{"compound": "MoSeTe", "space_group": "P3̄m1", "system": "(0001) in-plane biaxial strain of +1%", "method": "optB88-vdW", "theoretical VBM–CBM gap [eV]": 0.40}
{"compound": "Ga₃AlAs₄", "space_group": "Amm2", "system": "-3% uniaxial deformation along [001]", "method": "DFT (PBE)", "a-axis lattice constant [Å]": 4.117, "lattice constant b [Å]": 8.227, "lattice parameter c [Å]": 11.16, "density ρ [g/cm^3]": 4.710, "average nearest-neighbor distance [Å]": 2.481, "minimum distance from Ga to its nearest neighbors [Å]": 2.487}
{"compound": "Ga₂PAs", "space_group": "Cm", "method": "PET-OMat-S (machine-learned potential)", "atomic volume [Å³/atom]": 22.3}
{"compound": "SrBaPb2S6", "space_group": "I-42m", "system": "at 3 GPa", "method": "DFT (PBEsol)", "atomic volume [Å³/atom]": 26.2}
{"compound": "WMoGeSi₃", "space_group": "P4mm", "method": "SevenNet-l3i5 (machine-learned potential)", "atomic volume [Å³/atom]": 14.1}
{"compound": "silicon carbide", "space_group": "P3m1", "method": "PET-OMat-S (machine-learned potential)", "atomic volume [Å³/atom]": 10.5, "experiment": "SiC (R3m): volume = 10.35 Å³/atom (diffraction)"}
{"compound": "Mg₂ZnCl₆", "space_group": "C2/m", "system": "(001) in-plane biaxial strain of -1%", "method": "PBE+D3(BJ)", "remark": "without LO-TO splitting", "highest optical phonon frequency at Γ [cm⁻¹]": 336}
{"compound": "Y₂TaNbO₈", "space_group": "Immm", "system": "under 20 GPa pressure", "method": "DFT (PBE)", "a-axis lattice constant [Å]": 6.353, "lattice constant b [Å]": 6.747, "lattice parameter c [Å]": 6.864, "density ρ [g/cm^3]": 6.543, "average nearest-neighbor distance [Å]": 1.986, "minimum distance from Ta to its nearest neighbors [Å]": 1.919}
{"compound": "indium(II) chloride", "space_group": "Pnna", "method": "DFT (PBEsol)", "theoretical minimum direct energy gap [eV]": 2.467}
{"compound": "ScNbN₂O", "space_group": "Cmmm", "system": "+2% uniaxial deformation along [010]", "method": "HSEsol", "theoretical VBM–CBM gap [eV]": 2.21}
{"compound": "In2Ga2AlP5", "space_group": "Cm", "system": "+1% biaxial strain in the (010) plane", "method": "PET-OMat-S (machine-learned potential)", "strain energy per atom [meV atom⁻¹]": 2.155, "average in-plane stress (tensile positive) [GPa]": 1.468}
{"compound": "molybdenum ditelluride", "system": "2D slab, uniaxial ε = +2.4% along the shortest lattice translation", "method": "Stillinger-Weber (force field)", "strain energy per atom [meV atom⁻¹]": 5.174, "in-plane uniaxial stress (+ tensile, − compressive) [N/m]": 1.855}
{"compound": "TaMoRu₃Co₃", "space_group": "P4mm", "method": "MACE-MPA-0 (machine-learned potential)", "atomic volume [Å³/atom]": 13.4}
{"compound": "hafnium disulfide", "space_group": "I4̄2d", "method": "GW (G0W0 from PBEsol)", "theoretical minimum direct energy gap [eV]": 3.501}
{"compound": "MnBi₂Se₂Te₂", "space_group": "R3m", "method": "DFT (PBE)", "net magnetic moment μ [Bohr magnetons per atom]": 0.71}
{"compound": "Pt₃GeO₄", "space_group": "Cm", "method": "rev-vdW-DF2", "remark": "doubtful: the gap is so narrow that the bands may be crossed or inverted", "theoretical minimum direct energy gap [eV]": 0.233}
{"compound": "Co", "space_group": "Fm-3m", "method": "DFT-LDA", "bulk elastic modulus [GPa]": 262, "experiment": "bulk modulus = 182 GPa (300 K)"}
{"compound": "TiZrS₄", "space_group": "P3m1", "system": "-0.75% uniaxial deformation along [112̄0]", "method": "PET-MAD-S 1.6+D3(BJ) (machine-learned potential)", "strain energy per atom [meV atom⁻¹]": 0.468, "uniaxial tensile stress (negative in compression) [GPa]": -0.965}
{"compound": "MoRe", "space_group": "Pm-3m", "method": "PET-OMAD-S (machine-learned potential)", "isotropic shear modulus μ (Hill approximation) [GPa]": 89.14, "Hill Young's modulus EH [GPa]": 244.0, "energy relative to the Cmm2 phase [meV atom⁻¹]": -28.83, "Poisson's ratio νH in the Hill approximation": 0.369, "isotropic aggregate VP [km/s]": 5.239, "S-wave velocity of the polycrystalline material [km/s]": 2.389}
{"compound": "Cd₂STe", "space_group": "Cm", "system": "(010) in-plane biaxial strain of +2%", "method": "Stillinger-Weber (force field)", "strain energy per atom [meV atom⁻¹]": 6.837, "average in-plane stress (tensile positive) [GPa]": 1.846}
{"compound": "FeCoB₂", "space_group": "I4̄m2", "system": "(001) in-plane biaxial strain of -2.25%", "method": "DFT-LDA", "density of electronic states g(E) within roughly 0.2 eV on either side of the Fermi level [states/eV per atom]": 0.609, "spin polarization near the Fermi level [%]": -39.75, "maximum local spin moment [μ_B]": 1.360}
{"compound": "SnSiC₂", "space_group": "P3m1", "method": "DFT-LDA", "lowest optical phonon frequency at Γ (imaginary shown as negative) [cm⁻¹]": 83.32}
{"compound": "HfZr₃N₄", "space_group": "Cmmm", "method": "DFT (r2SCAN)", "density of electronic states g(E) within roughly 0.2 eV on either side of the Fermi level [states/eV per atom]": 0.321}
{"compound": "Mn₂P₃O₁₀", "space_group": "P2₁/m", "method": "DFT (r2SCAN)", "maximum local spin moment [μ_B]": 4.240}